Crystal	Symmetry	System	Method	Remark	Result	observed
Sn$_2$Pb$_3$Se$_2$Te$_3$	R$\bar{3}$m	-	DFT-r2SCAN	doubtful	average electron effective mass 0.14 m_e	-
Li$_2$YScTe$_4$	Imma	-	WC	doubtful: it includes the strain energy of another functional's geometry	ΔH$_f$ -1.25 eV atom⁻¹	-
AlGa3Sn4O14	P1	on the lattice of AlGa3Ge4O14	DFT-PBEsol	doubtful: a control may not isolate what it is meant to, or may not be quite as described	directionally averaged hole effective mass (harmonic mean) 6.067 m_e	-
Hf$_2$IrPtCu$_2$Al$_2$	P$\bar{4}$m2	-	LDA (VWN)	-	D(E) averaged from about 0.2 eV below to about 0.2 eV above E$_F$ 0.504 states/eV per atom	-
Pb$_3$MgSe$_4$	R$\bar{3}$m	-	DFT-HSE06	-	calculated electronic band gap 0.75 eV	-
Al2TeSe	P-3m1	-	r2SCAN+D3(BJ)	-	density 3.868 g/cm3; ⟨d$_{NN}$⟩ 2.544 angstrom; cell length a 3.911 angstrom; lattice parameter c 16.88 angstrom; mean Al-site bond distance (CN = 4) 2.560 angstrom	-
Co$_4$PdCu	P$\bar{6}$	-	DFT (LDA)	-	D(E) averaged from about 0.2 eV below to about 0.2 eV above E$_F$ 0.927 states/eV per atom; degree of spin polarisation around E$_F$ -68.68 %; Hill-averaged shear modulus G$_H$ 92.35 GPa; E$_{Hill}$ 245.9 GPa; single-crystal elastic constant C11 377.3 GPa; single-crystal elastic constant C12 201.8 GPa	-
ordered Sc$_{0.2}$Al$_{0.8}$N	Immm	(001) plane strained biaxially by -1.2%	DFT-PBEsol	-	volume 8.8 Å³/atom	-
Al2Ge2O7	C2/m	at 9 GPa	rigid-ion Morse (force field)	-	volume 10.3 Å³/atom	Al2Ge2O7 (C2/c) at ambient pressure: volume 11.39 Å³/atom (diffraction)
Hf$_2$Pd$_2$GaBi	P$\bar{4}$m2	-	DFT-r2SCAN	-	density 11.38 g/cm3; ⟨d$_{NN}$⟩ 2.708 angstrom; cell length a 4.442 angstrom; lattice parameter c 6.275 angstrom; mean Pd-site bond distance (CN = 8) 2.720 angstrom	-
FeCoPdNi	P2/m	(001) plane strained biaxially by +0.5%	AM05	-	D(E) averaged from about 0.2 eV below to about 0.2 eV above E$_F$ 0.962 states/eV per atom; average Fermi velocity 3.098 10⁵ m/s; degree of spin polarisation around E$_F$ -69.18 %; maximum local spin moment 2.821 Bohr magnetons	-
Zr$_2$NbGe$_2$	P4/mbm	-	SevenNet-l3i5 (machine-learned potential)	-	lowest Γ-point phonon frequency excluding acoustic modes (imaginary reported as negative) 88.33 cm^-1	-
Ca$_2$TeF$_2$	P$\bar{3}$m1	-1.5% (11$\bar{2}$0) biaxial strain, out-of-plane dimension fixed	DFT-HSE06	-	calculated electronic band gap 2.44 eV	-
LaCuF$_6$	R$\bar{3}$	-	WC	-	magnetic moment 0.00 μ_B/atom	-
VTe2	P63mc	at 1 GPa	r2SCAN+rVV10	-	calculated electronic band gap 0.00 eV	-
Na3AlF6	I4/mmm	at 10 GPa	DFT-PBEsol	-	volume 12.3 Å³/atom	Na3AlF6 (P21/c) at ambient pressure: volume 11.72 Å³/atom (diffraction)